{"formula": "La2NiGa10", "sg": "I4/mmm", "xc": "r²SCAN", "density of states within about 0.4 eV of the Fermi level [states/eV per atom]": 0.246}
{"formula": "Co2AgNi", "sg": "P4/mmm", "xc": "PBEsol", "density of states within about 0.2 eV of the Fermi level [states/eV per atom]": 1.389, "spin polarisation near the Fermi level [%]": -78.58, "shear modulus (Hill average) [GPa]": 81.24, "Young's modulus (Hill average) [GPa]": 213.3, "elastic constant C11 [GPa]": 255.8, "elastic constant C12 [GPa]": 177.6}
{"formula": "Ti4CoAg3", "sg": "P4/mmm", "xc": "r2SCAN+rVV10", "formation energy [eV per atom]": -0.03}
{"formula": "CaPdP", "sg": "P63/mmc", "xc": "vdW-DF-cx", "formation energy [eV per atom]": -1.05}
{"formula": "WCu4", "sg": "R-3m", "case": "in the WPd4 lattice", "xc": "PBEsol", "density of states within about 0.2 eV of the Fermi level [states/eV per atom]": 0.519, "elastic constant C11 [GPa]": 103.7, "elastic constant C12 [GPa]": 120.4, "elastic constant C13 [GPa]": 28.15, "elastic constant C33 [GPa]": 118.1, "elastic constant C44 [GPa]": 29.78}
{"formula": "BaAl2GeO6", "sg": "R-3", "xc": "HLE16", "calculated smallest direct gap [eV]": 5.882}
{"formula": "Hf2ZrTaW4Si4", "sg": "Amm2", "xc": "MS-B86bl", "volume [Å³ per atom]": 15.8}
{"formula": "Ti5Co6Ni", "sg": "Immm", "xc": "PBEsol", "formation energy [eV per atom]": -0.41}
{"formula": "Sr3Mg2Ag2P4", "sg": "P-3m1", "xc": "r²SCAN", "bulk modulus [GPa]": 61}
{"formula": "Pb3Zn5S6Te2", "sg": "P3m1", "case": "on the lattice of Cd3Zn5S6Te2", "xc": "PBEsol", "hole mass (harmonic mean over directions) [m_e]": 1.186}
{"formula": "Hf4Pt4TlInSb2", "sg": "I-4", "xc": "PET-OMat-S (machine-learned potential)", "lowest optical phonon at the zone centre (negative if imaginary) [cm⁻¹]": 78.83}
{"formula": "RhSn2", "sg": "Fm-3m", "xc": "BEEF-vdW", "remark": "doubtful: it includes the strain energy of another functional's geometry", "energy relative to the Fddd structure [meV/atom]": -40.53}
{"formula": "Cu6Sn2BiSb", "sg": "P-6m2", "xc": "PBEsol", "volume [Å³ per atom]": 17.9}
{"formula": "Pb3O4", "sg": "P42/mbc", "case": "-2.4% uniaxial strain along [110]", "xc": "PET-OMat-S (machine-learned potential)", "energy relative to the unstrained cell [meV/atom]": 2.058, "uniaxial stress, positive in tension [GPa]": -1.387}
{"formula": "Sc2TlInSe4", "sg": "P2/m", "xc": "PBEsol", "remark": "doubtful: the gap is so narrow that the bands may be crossed or inverted", "calculated band gap [eV]": 0.03}
{"formula": "MnPd5Co6", "sg": "Cmmm", "xc": "PET-OMat-S (machine-learned potential)", "formation energy [eV per atom]": 0.06}
{"formula": "TaNb3Co4P4", "sg": "Pm", "case": "under 3 GPa pressure", "xc": "r²SCAN", "density of states within about 0.4 eV of the Fermi level [states/eV per atom]": 0.665}
{"formula": "C18H4F4N4S4", "sg": "P-1", "xc": "MS1", "remark": "doubtful: it includes the strain energy of another functional's geometry", "formation energy [eV per atom]": -0.11}
{"formula": "Y5Cu4Ga", "sg": "P4/mmm", "case": "ε_[001] = +2.4%, uniaxial", "xc": "PET-MAD-S 1.6 (machine-learned potential)", "energy relative to the unstrained cell [meV/atom]": 3.020, "uniaxial stress, positive in tension [GPa]": 1.894}
{"formula": "WCoCu", "sg": "I4mm", "xc": "r2SCAN+rVV10", "formation energy [eV per atom]": 0.35}
{"formula": "CaMg2Au2", "sg": "I4/mmm", "xc": "vdW-DF-C09", "density of states within about 0.2 eV of the Fermi level [states/eV per atom]": 0.443}
{"formula": "Pb7SSe4Te2", "sg": "R-3m", "case": "under uniaxial strain of +1.6% in the [11-20] direction, other dimensions fixed", "xc": "PBEsol", "energy relative to the unstrained cell [meV/atom]": 1.966, "uniaxial stress, positive in tension [GPa]": 1.363}
{"formula": "Ti6Cd2P", "sg": "P-62m", "case": "in the Ti6Ga2P lattice", "xc": "rSCAN", "density of states within about 0.2 eV of the Fermi level [states/eV per atom]": 1.361}
{"formula": "europium dicarbide (EuC2)", "sg": "C2/c", "measured": "EuC2 (I4/mmm): saturation moment per atom 2.333 μB (magnetization)", "xc": "rMS-RPBEl", "magnetic moment [μB per atom]": 2.28}
{"formula": "ScInGaAlS6", "sg": "R3", "xc": "HSE06", "calculated band gap [eV]": 2.46}
{"formula": "cubic strontium titanium trioxide", "sg": "Pm-3m", "measured": "formation enthalpy -1684 kJ/mol (cubic)", "xc": "LDA", "formation energy [eV per atom]": -3.68}
{"formula": "Sc4PSeS2", "sg": "P2/m", "case": "(100) in-plane biaxial strain of +1%", "xc": "r²SCAN", "density of states within about 0.2 eV of the Fermi level [states/eV per atom]": 0.441, "energy relative to the unstrained cell [meV/atom]": 1.790, "mean in-plane stress, positive in tension [GPa]": 1.639}
{"formula": "Ag3Pd3InSb", "sg": "Imm2", "case": "+1.2% biaxial strain in the (010) plane", "xc": "HSE06", "calculated band gap [eV]": 0.00}
{"formula": "SrBaZrVO6", "sg": "F-43m", "xc": "PET-OMat-S (machine-learned potential)", "lowest optical phonon at the zone centre (negative if imaginary) [cm⁻¹]": -42.15}
{"formula": "Y2TaNbO8", "sg": "P2", "xc": "HSE06@PBE", "calculated band gap [eV]": 5.59}
{"formula": "Ac2SiI2", "sg": "P-3m1", "xc": "rev-vdW-DF2", "shear modulus (Hill average) [GPa]": 11.64, "Young's modulus (Hill average) [GPa]": 29.67, "elastic constant C11 [GPa]": 52.15, "elastic constant C12 [GPa]": 16.73, "elastic constant C13 [GPa]": 11.48}
{"formula": "HfTiO4", "sg": "P212121", "xc": "PBEsol", "calculated smallest direct gap [eV]": 2.631}